First-principles data

Q: What does HSE06 give for titanium monosulfide [P63/mmc]?
A: The calculated band-gap energy is 0.0 eV.

Experiment gives Pd (Fm-3m) a volume of 14.71 Å³/atom (diffraction).
Task: estimate the MEAM (force field) result for Pd [Fm-3m].
Answer: volume per atom 15 Å³ per atom

Task: estimate the Tersoff (force field) result for β-cristobalite silica [I-42d] (+1.5% shear strain between [110] and [001]).
Answer: lowest zone-centre optic mode frequency (negative when imaginary) 139.2 cm^-1

Q: What does TASK give for ordered Mg0.75Cd0.25O [Pmm2]?
A: The calculated minimum direct energy gap is 3.864 eV.

Q: What does HSE12 give for A15 Fe [Pm-3n]?
A: The lowest zone-centre optic mode frequency (negative when imaginary) is -83.47 cm^-1.

Task: estimate the SCAN+rVV10 result for CdCaNaSb [F-43m] (remark: doubtful: the gap is so narrow that the bands may be inverted).
Answer: hole effective mass (harmonic mean over directions) 0.139 mₑ

Task: estimate the HSE06 result for Sn2Pb3SeTe4 [I4mm] (-1.2% uniaxial strain along [100]).
Answer: volume per atom 33 Å³ per atom

Measurements on GeO2 (P42/mnm) find a volume of 9.22 Å³/atom (diffraction).
Q: What does PBEsol give for germanium dioxide [Fddd]?
A: The volume per atom is 11 Å³ per atom.

Q: What does WC give for Ba2TeCl2 [P-3m1]?
A: The E_f is -2.3 eV/atom.

Experiment gives RuTi (Pm-3m) a volume of 14.42 Å³/atom (diffraction).
Task: estimate the PET-OMAD-S (machine-learned potential) result for B2 RuTi [Pm-3m].
Answer: volume per atom 14 Å³ per atom

Task: estimate the LDA result for ordered ZrSe1.5Te0.5 [P-6m2].
Answer: calculated band-gap energy 0.0 eV

Measurements on NbSe2 (R3m) find a = 3.45, c = 18.88 Å (3R, phase reported at Nb excess x about 0.11).
Task: estimate the r²SCAN+D3(BJ) result for 3R-niobium diselenide (remark: doubtful: two programs disagree under rVV10).
Answer: c lattice constant 19.15 Å